We ran GGA-PBEsol on ScAlO3 in No. 167 (15 GPa) and found that its change in volume is -6.315 %.
When NaNbN2 in No. 166 (uniaxial strain ∥ [1-100]: +2%, transverse dimensions constant) is calculated with PBE0@PBE, the calculated band gap is 2.7 eV.
When ordered Al0.5Ga0.5P in No. 115 (-2.25% uniaxial strain parallel to [110]) is calculated with GGA-PBEsol, the energy relative to the unstrained cell is 2.814 meV/atom and the uniaxial stress, positive in tension is -1.917 GPa.
We ran GGA-PBEsol on RbCeOSe in Pmm2 (+1.2% biaxial strain in the (001) plane) and found that its lattice constant a is 4.001 Å, its lattice constant b is 5.483 Å, its lattice constant c is 5.587 Å, its density is 4.343 g/cm³, its mean distance to the nearest neighbour is 2.558 Å and its shortest distance from O to its first shell of neighbours is 2.188 Å.
We ran SCAN on Ti2W2AlC3 in No. 156 (ε_biax = +1.5% in the (0001) plane) and found that its density of states within about 0.4 eV of the Fermi level is 0.281 states/eV per atom.
When Al3PAsSb in Imm2 is calculated with GGA-PBEsol, the volume is 24 Å³/atom.
We ran PET-MAD-S 1.6 (machine-learned potential) on TeSO6 in No. 148 (1.5 GPa) and found that its volume is 9 Å³/atom.
We ran r2SCAN meta-GGA on ordered Ga0.6Al0.4As in No. 160 and found that its volume is 23 Å³/atom.
When Pb2AlTaO6 in No. 123 is calculated with GGA-PBE, the bulk modulus is 175 GPa.
We ran GGA-PBEsol on ordered ZnS0.6Se0.4 in No. 160 (+3% [0001]/[1-100] shear strain) and found that its mean distance to the nearest neighbour is 2.343 Å, its shortest distance from Se to its first shell of neighbours is 2.399 Å and its longest distance from Se to its first shell of neighbours is 2.441 Å.
When zinc-blende SiGe in F-43m is calculated with GFN1-xTB (tight binding), the shear modulus (Hill average) is 39.00 GPa, the Young's modulus (Hill average) is 99.98 GPa, the elastic constant C11 is 114.2 GPa, the elastic constant C12 is 57.36 GPa and the elastic constant C44 is 48.20 GPa.
When ScFeGe in No. 189 is calculated with AM05, the density of states within about 0.2 eV of the Fermi level is 1.075 states/eV per atom, the spin polarisation near the Fermi level is -52.77 % and the largest spin moment on one atom is 1.933 μB. When it is measured, the ordered moment is 0.53 μB (hexagonal Fe2P-type, single crystal, for Fe, 4 K, single-crystal neutron diffraction).